DFT results

Compound & Symmetry & Case & Functional & Remark & Work function φ [eV] & experiment \\
\hline
Ta2V3CN4 & I4/mmm & (110) surface, 8.4 Å film & DFT (PBEsol) & - & 3.5 & - \\
ZrHfC2 & R-3m & (10-10) surface, 4.7 Å film & r2SCAN meta-GGA & - & 3.9 & - \\
cubic Heusler Mn₃Ga & - & (110) facet, d_slab = 6.0 Å & DFT (PBEsol) & not the ground state; doubtful & 4.8 & - \\
Mg3ZnIn2 & P-62m & (010) surface, 14.9 Å film & DFT (PBE) & - & 3.6 & - \\
HgPBr & Cm, #8 & free-standing 2D crystal, 3 layers thick & PBE+D3(BJ) & doubtful & 3.4 & - \\
rock-salt InN & Fm-3m & (110) surface, 11.5 Å film & DFT (PBE) & - & 4.4 & - \\
TaVNbWO₈ & Imm2, #44 & (010) facet, d_slab = 10.2 Å & DFT (PBEsol) & - & 4.2 & - \\
ScBiSb₂Te₆ & - & Pb incorporated on the Sb sublattice (Pb_{Sb}) (site 1 of 2) in a sheet, 1 in every 4 substituted & DFT (PBE) & doubtful & 4.9 & - \\
TiMo & Cmmm & (010) surface, 9.3 Å film & r2SCAN meta-GGA & - & 4.7 & - \\
Si₃C & Imm2, #44 & (110) facet, d_slab = 6.5 Å & DFT (PBEsol) & - & 4.7 & - \\
RhCo₂ & Immm, #71 & (010) facet, d_slab = 7.2 Å & DFT (PBEsol) & - & 4.7 & - \\
FeCoB₂ & - & (010)-oriented slab, roughly 8 angstroms thick, using the ordered phase's crystallographic axes, outermost iron atoms replaced by manganese & DFT (PBEsol) & - & 4.6 & - \\
CoPd₃ & Pm3̄m, #221 & (111) facet, d_slab = 8.9 Å & DFT (PBE) & - & 5.0 & - \\
WMoO₆ & - & free-standing 2D crystal & DFT (PBE) & doubtful & 8.7 & - \\
InTe & Fm-3m & (001) surface, 9.2 Å film & DFT (PBEsol) & - & 4.4 & - \\
B27 TiSi & - & (100) facet, d_slab = 13.1 Å & DFT (PBEsol) & - & 3.0 & - \\
Hf₃ZrN₄ & R3̄m, #166 & (112̄0) facet, d_slab = 6.4 Å & DFT (PBE) & - & 3.4 & - \\
Ti₃CN₂ & P2₁/m, #11 & (100) facet, d_slab = 5.2 Å & DFT (PBE) & - & 3.8 & - \\
CoNiSi4 & R-3m & (11-20) surface, 3.8 Å film & DFT (PBEsol) & - & 4.7 & - \\
PtCuSn2 & P-3m1 & (10-10) surface, 3.5 Å film & DFT-LDA & - & 4.6 & - \\
ThCo₂Sn₂ & P4/nmm, #129 & (100) facet, d_slab = 6.6 Å & DFT (PBEsol) & - & 4.2 & - \\
SrSi2 & - & (001) film, about 8 Å thick, with Pb for the outermost Si & HSE06 hybrid DFT & - & 3.7 & - \\
TaNbAsP & Imm2, #44 & (010) facet, d_slab = 6.8 Å & DFT (PBEsol) & - & 4.7 & - \\
Ga₂TeSe & - & neutral Ga vacancy (V_{Ga}) (site 2 of 6) in a sheet, supercell size: 36 atoms & revPBE & - & 5.1 & - \\
TaC & - & (001)-oriented slab, approx. thickness 11 Å, Nb instead of the outermost Ta & PBE+SOC & - & 3.6 & - \\
face-centered cubic Au & - & (001) facet, d_slab = 12.2 Å & RPBE & - & 4.9 & work function 5.47 eV (fcc, single crystal, (001) face) \\
2H-NbS₂ & P6₃/mmc, #194 & free-standing 2D crystal, 4 layers thick & r2SCAN meta-GGA & - & 6.2 & - \\
SrLaCuO4 & I4mm & (100) surface, 9.5 Å film & r2SCAN meta-GGA & - & 4.0 & - \\
PtBi₂ & I4/mmm, #139 & (100) facet, d_slab = 6.8 Å & DFT (PBE) & - & 4.3 & - \\
FeB-type HfSi & - & (100) facet, d_slab = 13.7 Å & DFT (PBEsol) & - & 2.8 & - \\
trigonal Te & - & (101̄1) facet, d_slab = 14.8 Å & DFT (PBE) & - & 4.6 & Te (P3121): work function 4.95 eV \\
AlB2-type HfB2 & P6/mmm & (11-20) surface, 6.3 Å film & r2SCAN meta-GGA & - & 4.3 & HfB2 (P6/mmm): work function 3.54 eV (extrapolated to 0 K from linear high-temperature dependence) \\